tetragonal BiIO (P4/nmm) was studied in PBE+D3(BJ) (remark: without LO-TO splitting), where its ω_max(Γ) equals 428 cm^-1. In the lab, unstrained InN (hexagonal, P63mc) shows a density of 6.88 g/cm³ (298 K). Within r2SCAN, rock-salt InN (Fm-3m) (-0.75% uniaxial strain along [001]) is found to have a ρ of 8.466 g/cc, an average nearest-neighbour interatomic distance of 2.314 Å, a min. N–1NN distance of 2.314 Å, a maximum first-shell N–neighbour separation r_max of 2.337 Å and a mean transverse normal strain of 0.240 %. Within r²SCAN+D4, BiClHg2 (R3m) (remark: doubtful) is found to have an avg. Fermi velocity v_F of 3.288 10⁵ m/s. Within r2SCAN, K2O (Fm-3m) is found to have a theoretical E_g of 2.24 eV. Within MACE-MPA-0 (machine-learned potential), GaIn3Te4 (I422) (under 0.5 GPa) is found to have a V/N of 31.9 Å3/atom. Within LDA, Mo3Te8W (Pmm2) (remark: doubtful) is found to have an electron effective mass m* of 0.49 m0. Within LDA, Al2AsSb (R3m) is found to have a C13 of 34.07 GPa, a C33 of 126.8 GPa and a C44 of 30.84 GPa. Within PET-OMat-S (machine-learned potential), Ti3VSi4 (Pmmm) is found to have a lowest ω_opt(Γ) (< 0 if imaginary) of -45.43 cm^-1. O6TiZr2 (P-3m1) (lattice fixed to that of HfZr2O6) was studied in HSE06, where its theoretical E_g equals 3.35 eV. LaO6Sc2Y (R32) was studied in PBEsol, where its directionally averaged hole effective mass (harmonic mean) equals 0.793 m0. As5Ga5InSb (P3m1) ((0001) plane strained biaxially by +2.4%, remaining dimensions unchanged) was studied in LDA, where its theoretical E_g equals 0.00 eV. Within rev-vdW-DF2, HfS2Se2V (P3m1) is found to have a ρ of 5.936 g/cc, an average nearest-neighbour interatomic distance of 2.499 Å, a length of lattice vector a of 3.518 Å, a cell length c of 11.79 Å and a mean Hf-site bond distance (CN = 6) of 2.578 Å. Within LDA, FeMn2Pd9 (P4/mmm) (lattice fixed to that of Mn2FeNi9) is found to have a DOS within ~0.4 eV of E_F of 0.932 states/eV per atom, a DOS spin polarization near E_F of 11.96 % and a largest local spin magnetic moment μ_spin of 3.094 μ_B. Within PBE, NbO8TaY2 (C2) is found to have a directionally averaged hole effective mass (harmonic mean) of 1.840 m0. O6Pb2TiZr (Pmm2) (biaxially strained by +1.5% in the (010) plane) was studied in GW (G0W0 from PBE), where its theoretical min. direct gap equals 3.591 eV. GaLaZn (P-6m2) was studied in SevenNet-0 (machine-learned potential), where its V/N equals 23.5 Å3/atom. CNNb2 (Imm2) (biaxially strained by +1% in the (001) plane) was studied in LDA, where its DOS within ~0.2 eV of E_F equals 0.533 states/eV per atom and its avg. Fermi velocity v_F equals 3.314 10⁵ m/s. C7Si6Sn (R3m) (under 4 GPa) was studied in PBEsol, where its directionally averaged hole effective mass (harmonic mean) equals 0.572 m0. Within PBE, BiO6Pb2Ta (R-3) (+2% uniaxial deformation along [11-20]) is found to have an electron effective mass m* of 0.66 m0. In experiments on ZrZn2 (Fd-3m), the volume is 16.86 Å³/atom (diffraction). C15 ZrZn2 (Fd-3m) was studied in r2SCAN, where its V/N equals 16.5 Å3/atom. Al2AsP (R3m) (-0.75% uniaxial deformation along [11-20]) was studied in SevenNet-l3i5+D3(BJ) (machine-learned potential), where its total energy per atom referenced to zero strain equals 0.380 meV atom⁻¹ and its uniaxial normal stress (compression negative) equals -0.759 GPa. Within PBE+D3(BJ), Mo3ReS8 (Imm2) (uniaxially strained by +2.4% along [100], zero transverse strain) is found to have a theoretical E_g of 0.00 eV. Al2GaInO6 (R3) was studied in PET-OMAD-S+D3(BJ) (machine-learned potential), where its V/N equals 9.6 Å3/atom. NbP2Ta (Imm2) (biaxially strained by +2% in the (001) plane) was studied in LDA, where its theoretical E_g equals 0.00 eV. Within PBE, Ag2K2SeTe (P4mm) (+2.4% uniaxial deformation along [001]) is found to have a lowest ω_opt(Γ) (< 0 if imaginary) of 12.99 cm^-1. Li2TaAsO6 (R-3) (on the lattice of Li2TaNbO6) was studied in r²SCANh, where its theoretical min. direct gap equals 3.572 eV. Within PBE, BiScO3 (R3c) (remark: doubtful: it includes the strain energy of another functional's geometry) is found to have an enthalpy of formation of -2.24 eV/atom. Within PBEsol, C3PbSi2 (P3m1) (under 3 GPa) is found to have a lowest ω_opt(Γ) (< 0 if imaginary) of 102.4 cm^-1. rock-salt CdO (+1.6% uniaxial deformation along [110]) was studied in PBE, where its lowest ω_opt(Γ) (< 0 if imaginary) equals 215.2 cm^-1. Experimentally, Al5C3N (P63mc) has a volume of 11.22 Å³/atom (diffraction). Within PBEsol, Al5C3N (P63mc) is found to have a V/N of 11.3 Å3/atom. MoSe4Te4W3 (Pmm2) (biaxially strained by -1.5% in the (010) plane) was studied in PET-OMat-S+D3(BJ) (machine-learned potential), where its V/N equals 22.0 Å3/atom. A sheet of MoSeTe was studied in PBEsol (remark: doubtful), where its conduction band minimum below the vacuum level equals 4.26 eV.